Calculated properties

InAlSSe [Pm]; rVV10; theoretical band gap 0.74 eV
ZnSiPSb [I2$_1$2$_1$2$_1$]; DFT (LDA); effective mass of electrons 0.16 m₀
Y$_2$PtAl [Amm2]; DFT-PBEsol; average volume per atom 22.6 Å3/atom
NbNiB$_4$ [Cmmm]; DFT-r2SCAN; density of states within about 0.4 eV of the Fermi energy 0.367 states/eV per atom
SrPtAuZn [R3m]; HISS+SOC; density of states within about 0.2 eV of the Fermi energy 0.299 states/eV per atom; average Fermi velocity 7.799 10⁵ m/s
PtNiCuAl$_3$ [P3m1]; DFT-PBEsol; room-temperature resistivity 9.9 μΩ-cm
In$_3$ScO$_6$ [R-3]; DFT-PBEsol; static dielectric constant κ 14.6
YPdP [F-43m]; DFT-PBEsol; heat of formation -1.08 eV/atom
BaAuAgGe$_2$ [F222]; DFT-PBEsol; average volume per atom 22.1 Å3/atom
V$_4$Pd [Fmmm]; DFT-HSE06; density of states within about 0.4 eV of the Fermi energy 0.814 states/eV per atom
In$_2$Ga$_5$AlAs$_8$ [P3m1]; DFT-r2SCAN; lowest optical phonon frequency at Γ (imaginary shown as negative) 27.83 cm^-1; average lattice thermal conductivity at room temperature 16.92 W/m·K; phonon thermal conductivity perpendicular to the c-axis at room temperature 20.19 W/m·K; c-axis κ$_{lat}$ at room temperature 10.37 W/m·K; isotopically pure lattice thermal conductivity κ$_{pure}$ at room temperature, averaged over x, y and z 17.13 W/m·K
Ba$_2$RuTaO$_6$ [Fm-3m]; DFT (LDA); density of states within about 0.2 eV of the Fermi energy 0.445 states/eV per atom; spin polarization around the Fermi energy -44.96 %; largest local spin magnetic moment μ$_{spin}$ 0.619 Bohr magnetons
MnFe$_3$Au$_2$C$_2$ [Pm]; PBEsol+DMFT; theoretical band gap 0.00 eV
NbRh [P2/m], at 12 GPa; DFT-r2SCAN; unit-cell edge length a 4.787 Å; unit-cell parameter b 2.794 Å; length of lattice vector c 6.901 Å; ρ$_{calc}$ 10.87 g/cm³; avg. NN distance r$_{NN}$ 2.703 Å; smallest first-neighbour distance of rhodium 2.695 Å
CaCdMgSi2 [I-4m2]; DFT-HSE06; theoretical band gap 0.00 eV
germanium nitride [P31c], uniaxial strain ε = +2.4% along [11-20]; DFT-PBEsol (remark: without LO-TO splitting); top zone-centre optical mode 870 cm^-1; vs experiment: unstrained Ge3N4 (Fd-3m): highest zone-centre phonon 854 cm⁻¹ (polycrystal, Raman)